When K2AgAuO2 (C2/m) is calculated with r2SCAN, the volume per atom is 25.9 Å^3/atom. When monoclinic lanthanum niobate is calculated with PBEsol, the volume per atom is 13.6 Å^3/atom. In the lab, it shows a volume of 13.95 Å³/atom (diffraction). We ran TPSS on CaFeO2 (P4/mmm) and found that its volume per atom is 11.7 Å^3/atom. Measurements on it find a volume of 12.69 Å³/atom (diffraction). When molybdenum(III) oxide (Mo2O3) (R-3c, No. 167) is calculated with PBEsol, the volume per atom is 10.3 Å^3/atom. We ran Stillinger-Weber (force field) on Zn4Hg4SeSTe6 (P1, No. 1) and found that its volume per atom is 29.1 Å^3/atom. We ran r2SCAN on Al2InSc2N5 (P-1, No. 2) and found that its volume per atom is 10.6 Å^3/atom. We ran SevenNet-l3i5 (machine-learned potential) on TlNa2PSe4 (I-42m, No. 121) and found that its volume per atom is 29.5 Å^3/atom. We ran PET-OMAD-S (machine-learned potential) on In4BiS3 (I4/mmm) (at 6 GPa) and found that its volume per atom is 22.0 Å^3/atom. We ran MEAM (force field) on Fe2CoMn3 (P2/m) (at 4 GPa) and found that its volume per atom is 11.6 Å^3/atom. We ran r2SCAN on Cu2ZnTiS2Se2 (C2) and found that its volume per atom is 20.3 Å^3/atom. We ran PET-OMat-S (machine-learned potential) on NiPSiO (Pmc21) (remark: doubtful: it relaxed to a cell whose proportions differ from the given one's by over 8%) and found that its volume per atom is 15.8 Å^3/atom. We ran LDA on rutile NbO2 (P42/mnm) and found that its volume per atom is 11.5 Å^3/atom. In experiments on NbO2 (I41/a), the volume is 11.71 Å³/atom (diffraction). When paramelaconite (Cu4O3) (uniaxial [100] strain of -1.5%) is calculated with r2SCAN, the volume per atom is 11.8 Å^3/atom. When unstrained Cu4O3 (I41/amd) is measured, the volume is 12.09 Å³/atom (diffraction). When Sc4Si5Ge3 (Cm, No. 8) is calculated with PET-OMat-S (machine-learned potential), the volume per atom is 17.5 Å^3/atom. When Mg4RuAg3 (P4/mmm) is calculated with PBEsol, the volume per atom is 16.9 Å^3/atom. We ran r2SCAN on HgBeP (P63/mmc) and found that its volume per atom is 17.9 Å^3/atom. We ran r2SCAN on Y2SeH4 (R-3m, No. 166) and found that its volume per atom is 12.6 Å^3/atom. We ran r2SCAN+D4 on C4H21NO6 (P2_1/m, No. 11) (at p = 2 GPa) and found that its volume per atom is 6.9 Å^3/atom. Experiment gives C4H21NO6 (P21/m) at ambient pressure a volume of 8.44 Å³/atom (190 K, diffraction). We ran HSE06+D3 on C5BCl2MnO5 (Fdd2, No. 43) (at p = 1 GPa) and found that its volume per atom is 16.1 Å^3/atom. Measurements on C5BCl2MnO5 (Fdd2) at ambient pressure find a volume of 17.30 Å³/atom (173 K, diffraction). We ran HSE06 on PtMgO3 (P6_322, No. 182) and found that its volume per atom is 11.4 Å^3/atom. We ran MACE-MPA-0 (machine-learned potential) on barium stannate (BaSnO3) (R-3, No. 148) and found that its volume per atom is 16.9 Å^3/atom. In the lab, BaSnO3 (Pm-3m) shows a volume of 13.87 Å³/atom (diffraction). When Pu2C3-type yttrium sesquicarbide (at p = 4 GPa) is calculated with PET-OMat-S (machine-learned potential), the volume per atom is 13.6 Å^3/atom. When NiCo2Fe5 (F222, No. 22) is calculated with MACE-MPA-0 (machine-learned potential), the volume per atom is 11.6 Å^3/atom. When GaIn5Co8Ru2 (I4/mmm, No. 139) is calculated with PBEsol, the volume per atom is 13.6 Å^3/atom.